Simulation summary

Q: What does PBEsol give for trigonal CaSr$_{2}$Sb$_{2}$ (P$\bar{3}$m1)?
A: The crystallographic density D$_{x}$ is 4.304 g/cm^3, the average nearest-neighbor distance ⟨d$_{NN}$⟩ is 3.266 angstrom, the unit-cell parameter a is 5.436 angstrom, the c is 6.918 angstrom and the average of the 12 shortest interatomic distances from the Ca site is 3.617 angstrom.

Task: estimate the r2SCAN result for rhombohedral ordered In0.5Ga0.5AlO3 (R-3, rhombohedral).
Answer: heat of formation -2.5 eV per atom

Q: What does r2SCAN give for half-Heusler MgPtSb (+0.5% biaxial strain in the (110) plane)?
A: The volume per atom is 21 A^3/atom.

Task: estimate the SevenNet-0 (machine-learned potential) result for Cu2ZnIn2Se4S (Cm).
Answer: volume per atom 24 A^3/atom

Task: estimate the HSE03 result for orthorhombic Sc$_{2}$TiCu$_{3}$ (Cmmm).
Answer: theoretical band gap E$_{g}$ 0.0 eV

Task: estimate the r²SCAN+D3(BJ)-ATM+SOC result for rhombohedral Ti$_{3}$S$_{5}$Se (R3).
Answer: theoretical band gap E$_{g}$ 0.0 eV

Task: estimate the SG4 result for Ca8Pd3Au (P422).
Answer: theoretical band gap E$_{g}$ 0.0 eV

Task: estimate the HSE06 result for rhombohedral Ti$_{2}$PtNiGe$_{2}$ (R3m) (-1% uniaxial strain along [0001]).
Answer: theoretical band gap E$_{g}$ 1.2 eV

Task: estimate the PBEsol result for rhombohedral NaGaIn$_{2}$Cl$_{6}$ (R$\bar{3}$).
Answer: heat of formation -1.1 eV per atom

Task: estimate the r²SCAN+rVV10 result for trigonal TiSnPtSe$_{6}$ (P3m1) (+3.6% biaxial strain in the (0001) plane).
Answer: density of states within about 0.2 eV of the Fermi energy 0.244 states/eV per atom, E(ε) − E(0) 25.77 meV per atom and mean biaxial stress (tension positive) 4.769 GPa

Task: estimate the r²SCAN+rVV10 result for tetragonal CdAg$_{2}$TiS$_{4}$ (I$\bar{4}$).
Answer: heat of formation -0.8 eV per atom

Q: What does PBEsol give for tetragonal Ga$_{4}$SbAsBi$_{2}$ (I$\bar{4}$)?
A: The transverse acoustic velocity v$_{T}$ in polycrystalline form is 2.046 km s⁻¹ and the Debye temperature Θ$_{D}$ from the average sound velocity is 222.2 K.

Task: estimate the r2SCAN result for orthorhombic Sr$_{2}$AuGe (Amm2).
Answer: room-temperature resistivity 65 uOhm cm

Task: estimate the SG4 result for monoclinic RbNaNb$_{2}$O$_{6}$ (Pm) (on the lattice of KNaNb2O6).
Answer: average ε$_{∞}$ 5.412 and zero-frequency electronic refractive index (directional average) 2.326

Q: What does LDA give for Rb3CuI2 (Immm)?
A: The theoretical band gap E$_{g}$ is 2.3 eV.

Q: What does r2SCAN give for HfPt2Au (I4/mmm)?
A: The heat of formation is -0.9 eV per atom.

Task: estimate the PBEsol+SOC result for MgLa2Zn (P4/mmm).
Answer: theoretical band gap E$_{g}$ 0.0 eV

Task: estimate the r2SCAN result for hexagonal HfZr$_{2}$ (P6/mmm) (-1.5% biaxial strain in the (0001) plane, other dimensions held).
Answer: average nearest-neighbor distance ⟨d$_{NN}$⟩ 2.941 angstrom, minimum first-shell distance around Zr 2.848 angstrom and longest center-to-vertex distance in the Zr coordination polyhedron 3.249 angstrom

Q: What does HSE06 give for LuGeNO2 (Imma)?
A: The heat of formation is -1.8 eV per atom.

Q: What does HSE06 give for tetragonal YCuOS (P4/nmm) (at 5 GPa)?
A: The theoretical band gap E$_{g}$ is 2.9 eV.

Q: What does PET-MAD-S 1.6+D3(BJ) (machine-learned potential) give for orthorhombic SbNbO$_{4}$ (Cmc2$_{1}$) (+1.6% biaxial strain in the (001) plane)?
A: The volume per atom is 14 A^3/atom.
Measurements on unstrained SbNbO4 (Pna21) find a volume of 13.47 Å³/atom (diffraction).

Task: estimate the PBEsol result for trigonal Zr$_{3}$TiBi$_{2}$P$_{2}$ (P3m1).
Answer: volume per atom 21 A^3/atom

Task: estimate the GFN1-xTB (tight binding) result for wurtzite indium(III) phosphide (+0.75% uniaxial strain along [1-100]).
Answer: E(ε) − E(0) 0.319 meV per atom and axial stress under uniaxial loading (tensile positive) 0.542 GPa

Task: estimate the PET-MAD-S 1.6 (machine-learned potential) result for rhombohedral Hg$_{5}$S$_{4}$Te (R3m).
Answer: bulk modulus B 50 GPa

Task: estimate the PBEsol result for CaScCu2Ga2 (P-3m1).
Answer: volume per atom 18 A^3/atom

Q: What does HSE06 give for rhombohedral LaNiCuGa (R3m) (+3% uniaxial strain along [1-100])?
A: The volume per atom is 19 A^3/atom.

Task: estimate the PET-OMAD-S (machine-learned potential) result for trigonal MgHgS$_{2}$ (P3m1).
Answer: softest optical mode frequency at q = 0 (negative if unstable) 20.57 cm^-1

Task: estimate the PET-MAD-S 1.6+D3(BJ) (machine-learned potential) result for tetragonal SrCu$_{2}$Te$_{2}$ (I4/mmm) (-1.2% uniaxial strain along [100]).
Answer: softest optical mode frequency at q = 0 (negative if unstable) 54.09 cm^-1

Task: estimate the LDA result for L12 Fe3Pt (Pm-3m) (+1.5% biaxial strain in the (111) plane).
Answer: density of states within about 0.2 eV of the Fermi energy 1.328 states/eV per atom, avg. Fermi velocity v$_{F}$ 2.754 10⁵ m/s, spin polarization near the Fermi level -35.74 % and largest local magnetic moment (spin contribution) 2.586 μ_B
In the lab, unstrained Fe3Pt (ordered fcc, Pm-3m) shows an ordered moment of 2.7 μB (for Fe).

Q: What does DD-PBE0 give for monoclinic Au$_{2}$Ga$_{2}$SeS$_{3}$ (Cm)?
A: The theoretical band gap E$_{g}$ is 2.6 eV.

Q: What does LDA give for tetragonal Ga$_{6}$PAs$_{3}$Sb$_{2}$ (P$\bar{4}$m2) (remark: doubtful: it includes the strain energy of another functional's geometry)?
A: The heat of formation is -0.2 eV per atom.

Q: What does r2SCAN give for hexagonal KLiO$_{2}$ (P6$_{3}$/mmc)?
A: The softest optical mode frequency at q = 0 (negative if unstable) is -73.85 cm^-1, the average ε$_{∞}$ is 2.594, the zero-frequency electronic refractive index (directional average) is 1.611 and the birefringence (n$_{e}$ − n$_{o}$) is 0.157.